PBE predicts that NaTl-type LiZn (Fd-3m) (remark: without LO-TO splitting) has an ω_max(Γ) of 394 1/cm.
WC predicts that GaInNAs (R3m, #160) has a density of states within about 0.2 eV of the Fermi energy of 0.113 states/eV per atom.
WC predicts that TaC (F-43m) has a density of states within about 0.2 eV of the Fermi energy of 0.362 states/eV per atom and a Fermi-surface average of vF of 6.906 10⁵ m/s.
PBE+U gives Rb2FeSi2O6 (C2221) a ΔEf of -2.7 eV/atom.
RPBE predicts that Hg4CdTe5 (I-4m2, #119) (remark: doubtful: it includes the strain energy of another functional's geometry) has a ΔEf of -0.1 eV/atom.
PET-OMat-S (machine-learned potential) predicts that TaAlW5Mo (R3m) has a bulk modulus B of 247 GPa.
r2SCAN gives AlGaO3 (R-3c, #167) a ΔEf of -2.6 eV/atom.
HSE06@PBE predicts that ZnCdSn2O6 (R3) has a computed E_gap of 2.7 eV.
LDA gives CdSrSbF (P4/nmm, #129) a computed minimum direct energy gap of 0.832 eV.
RPBE gives Cd2SSe (Cm) (+1% biaxial strain in the (100) plane) a computed minimum direct energy gap of 0.890 eV.
PBEsol gives CrNaO2 (C2/m, #12) (+3% axial strain along [001] at fixed cross-section) a hole effective mass (harmonic mean over directions) of 2.394 m_0, a maximum spin magnetic moment on a single atom of 2.693 μ_B, a total energy per atom referenced to zero strain of 5.534 meV/atom and a longitudinal stress in uniaxial tension (+) or compression (−) of 6.116 GPa.
PBEsol predicts that Au2AgN (P4/mmm, #123) has a wavenumber of the lowest-lying optical phonon at the Brillouin zone centre (negative if imaginary) of -30.16 1/cm.
r2SCAN gives GaNi2Al (Fm-3m) a ΔEf of -0.5 eV/atom.
PBEsol predicts that MgBaLi2P2O8 (P-3m1, #164) has a wavenumber of the lowest-lying optical phonon at the Brillouin zone centre (negative if imaginary) of -180.8 1/cm, an average high-frequency dielectric constant of 2.896, a mean long-wavelength refractive index of 1.702 and a birefringence (ne − no) of -0.022.
PBEsol gives ZrHfO4 (Pc, #7) a me* of 1.37 m_0.
PBE predicts that tausonite (TiSrO3) has a mean atomic volume of 12 Å³ per atom. When TiSrO3 (Pm-3m) is measured, the volume is 11.91 Å³/atom (diffraction).
r2SCAN+D3(BJ) predicts that Bi2SeTe2 (R-3m, #166) (remark: doubtful: it includes the strain energy of another functional's geometry) has a ΔEf of -0.3 eV/atom. Experiment gives Bi2SeTe2 (R-3m) a formation enthalpy of -112 kJ/mol.
LDA gives Nb2ScAgO7 (I-4m2, #119) (2.5 GPa) a mean atomic volume of 13 Å³ per atom.
LDA predicts that rutile NiF2 (remark: doubtful) has a wavenumber of the lowest-lying optical phonon at the Brillouin zone centre (negative if imaginary) of 122.2 1/cm.
r2SCAN gives a sheet of TiSiTe a density of states within about 0.2 eV of the Fermi energy of 0.356 states/eV per atom.
r2SCAN gives Co2NiK4O6 (C2/m, #12) a maximum spin magnetic moment on a single atom of 1.690 μ_B.
PBE0+D4 gives Ca5CdO6 (Cm) (-1.5% uniaxial strain along [100]) a computed E_gap of 4.5 eV.
rev-vdW-DF2 gives MoSTe (R3m) (-0.8% biaxial strain in the (0001) plane) a wavenumber of the lowest-lying optical phonon at the Brillouin zone centre (negative if imaginary) of 159.4 1/cm.
PBE predicts that Ba2ZrHfO6 (P4/mmm) (started as P4/mmm) has a ΔEf of -3.3 eV/atom.